Calculated properties

Crystal; Symmetry; Case; Method; Remark; WF [eV]; experimental value
Ti2NbAl3; P-3m1; (10-10)-oriented surface, d_slab = 15.6 Å; PBEsol; -; 4.09; -
fcc Ir; Fm-3m; (110) surface, 8.1 Å film; optB88-vdW; -; 5.30; work function = 5.42 eV (fcc, single crystal, (110) face, field emission retarding potential)
ZrTiGeSi3; C2; (100)-oriented surface, d_slab = 4.3 Å; PBE; -; 3.83; -
Si2CGe; P3m1; (11-20)-oriented surface, d_slab = 8.6 Å; PBE; -; 4.55; -
HfSn2STe3Se2; -; two-dimensional structure; HSE06; doubtful: this k-mesh is coarse for a metal; 4.91; -
B20 MnSi; -; (001)-oriented surface, d_slab = 8.9 Å; LDA; -; 4.60; -
NiFe; C2/m; (001) surface, 12.8 Å film; PBEsol; -; 4.25; -
TiCrP; P-62m; (10-10)-oriented surface, d_slab = 11.1 Å; r2SCAN; doubtful; 3.96; -
HfCoSi; F-43m; (110) surface, 10.1 Å film; PBEsol; -; 3.98; -
Ti2IrNiGe2; Pmn2_1; (100)-oriented surface, d_slab = 7.7 Å; r2SCAN; -; 4.51; -
Mo; -; (110) film, about 9 Å thick, with Fe for the outermost Mo; PBE; -; 4.31; -
Cu4Al; R-3m; (10-11)-oriented surface, d_slab = 9.2 Å; PBE; -; 4.23; -
Ti2GeSi3; P2/c; (001)-oriented surface, d_slab = 4.3 Å; r2SCAN; -; 3.90; -
MnBi2S2Te2; R3m; sheet, 2 layers; LDA; doubtful; 3.81; -
Li2RhGa; F-43m; (110)-oriented surface, d_slab = 8.4 Å; r2SCAN; -; 3.61; -
Li4SrN2; I4_1/amd; (110)-oriented surface, d_slab = 5.3 Å; PBEsol; -; 2.26; -
PtNi2; P21/m; (010) surface, 6.7 Å film; PBE; -; 4.74; -
FeNiB2; Pmn2_1; (010)-oriented surface, d_slab = 15.6 Å; PBEsol; doubtful; 4.58; -
Sb8PTe11; -; sheet; HSE06; doubtful; 5.28; -
Pt2Mo-type VNi2; -; (010)-oriented surface, d_slab = 8.8 Å; optB86b-vdW; -; 4.70; -
RuNi2Cu2; C2/m; (001)-oriented surface, d_slab = 4.1 Å; PBEsol; -; 4.50; -
NbAsP; C2/m; (100)-oriented surface, d_slab = 12.1 Å; LDA; -; 4.75; -
TiS2; P-3m1; two-dimensional structure, 4 ML; r2SCAN; -; 5.92; -
graphite (C); P6_3/mmc; two-dimensional structure, 1L nanosheet; vdW-DF-cx; -; 4.34; C (graphene, P63/mmc): work function = 4.34 eV (monolayer, film)